Simulation summary

SevenNet-0 (machine-learned potential) run on cubic hafnium dioxide finished: lowest zone-centre optic mode frequency (negative when imaginary) = 209.7 cm⁻¹
GGA-PBEsol run on monoclinic caustic soda, (001) plane strained biaxially by +2% finished: lowest zone-centre optic mode frequency (negative when imaginary) = -384.6 cm⁻¹, average high-frequency dielectric constant = 2.438, isotropically averaged refractive index n(λ → ∞) = 1.561 [experimental value: unstrained NaOH (orthorhombic, Cmcm): refractive index 1.47 (at 589 nm, middle principal value)]
MACE-MPA-0 (machine-learned potential) run on SnLi2N2 in P-3m1, trigonal, +1.12% shear deformation between [0001] and [1-100] finished: lowest zone-centre optic mode frequency (negative when imaginary) = 210.1 cm⁻¹
r²SCAN run on Al2NP in P3m1, trigonal, (0001) plane strained biaxially by +1% finished: lowest zone-centre optic mode frequency (negative when imaginary) = 160.3 cm⁻¹
r²SCAN run on germanium (Ge) in P63/mmc, hexagonal finished: lowest zone-centre optic mode frequency (negative when imaginary) = -56.96 cm⁻¹
rev-vdW-DF2 run on BN in P-6m2, +1.5% uniaxial strain along [11-20] finished: lowest zone-centre optic mode frequency (negative when imaginary) = 48.64 cm⁻¹
PBE+D3(BJ) run on MoSSe in P-6m2, -2.4% biaxial strain in the (0001) plane, other dimensions held finished: lowest zone-centre optic mode frequency (negative when imaginary) = 38.76 cm⁻¹
GGA-PBE run on gallium(II) telluride (GaTe), sheet, in-plane ε_xx = ε_yy = +3% finished: lowest zone-centre optic mode frequency (negative when imaginary) = 45.82 cm⁻¹
GGA-PBEsol run on Co2GeSi in P21 finished: lowest zone-centre optic mode frequency (negative when imaginary) = 121.1 cm⁻¹
PET-OMat-S (machine-learned potential) run on SnHfS4 in P-4m2, tetragonal finished: lowest zone-centre optic mode frequency (negative when imaginary) = 56.35 cm⁻¹
revPBE run on Hf2N2S in P63/mmc, -4.5% biaxial strain in the (0001) plane finished: lowest zone-centre optic mode frequency (negative when imaginary) = 50.09 cm⁻¹
PBE+D3(BJ) run on sulphur (S) in P3121, trigonal finished: lowest zone-centre optic mode frequency (negative when imaginary) = 126.6 cm⁻¹, average high-frequency dielectric constant = 5.974, isotropically averaged refractive index n(λ → ∞) = 2.444, extraordinary minus ordinary refractive index = 0.839 [experimental value: S (orthorhombic, Fddd): refractive index 2.04 (at 589 nm, single value); S (α, orthorhombic, Fddd): size of the birefringence 0.287 (single crystal, at 589 nm)]
PET-MAD-S 1.6 (machine-learned potential) run on Ta2Nb2WC5 in R-3m finished: lowest zone-centre optic mode frequency (negative when imaginary) = 64.36 cm⁻¹
GGA-PBEsol run on α-GeTe in R3m, +2% biaxial strain in the (0001) plane, other dimensions held finished: lowest zone-centre optic mode frequency (negative when imaginary) = 58.18 cm⁻¹
PBE+D3(BJ) run on bismuthyl bromide (BiOBr) in P4/nmm, tetragonal, fixed BiOCl cell finished: lowest zone-centre optic mode frequency (negative when imaginary) = 76.39 cm⁻¹, average high-frequency dielectric constant = 7.590, isotropically averaged refractive index n(λ → ∞) = 2.755, extraordinary minus ordinary refractive index = -0.233 [experimental value: BiOBr (layered BiOBr, P4/nmm): refractive index 2.2 (nanostructure, at 1550 nm, in the basal plane, spectral ellipsometry)]
GGA-PBEsol run on 3R-silver indium oxide, ε_biax = -3.6% in the (10-10) plane, all other strains zero finished: lowest zone-centre optic mode frequency (negative when imaginary) = 76.29 cm⁻¹
GGA-PBE run on rhodochrosite (MnCO3) in R-3c finished: lowest zone-centre optic mode frequency (negative when imaginary) = 143.8 cm⁻¹
PET-MAD-S 1.6 (machine-learned potential) run on Ge2SiC in Pmm2, -2% uniaxial strain along [010] (remark: doubtful: it relaxed to a cell whose proportions differ from the given one's by over 8%) finished: lowest zone-centre optic mode frequency (negative when imaginary) = 146.0 cm⁻¹
PET-MAD-S 1.6 (machine-learned potential) run on B2 ruthenium monosilicide, -3% [110] uniaxial strain, lateral dimensions fixed finished: lowest zone-centre optic mode frequency (negative when imaginary) = 237.1 cm⁻¹
PET-MAD-S 1.6 (machine-learned potential) run on ZnPbSSe in P3m1, trigonal finished: lowest zone-centre optic mode frequency (negative when imaginary) = -33.92 cm⁻¹
GGA-PBEsol run on defect chalcopyrite cadmium indium telluride, +1.6% [001] uniaxial strain, lateral dimensions fixed finished: lowest zone-centre optic mode frequency (negative when imaginary) = 45.25 cm⁻¹
PET-OMAD-S (machine-learned potential) run on AlInPAs in R3m, rhombohedral finished: lowest zone-centre optic mode frequency (negative when imaginary) = 56.42 cm⁻¹
PW91 run on BeY2As2Te in P-6m2 (remark: doubtful) finished: lowest zone-centre optic mode frequency (negative when imaginary) = 41.77 cm⁻¹
rev-vdW-DF2 run on SiH in P-3m1, trigonal, (0001) plane strained biaxially by -1% finished: lowest zone-centre optic mode frequency (negative when imaginary) = 391.0 cm⁻¹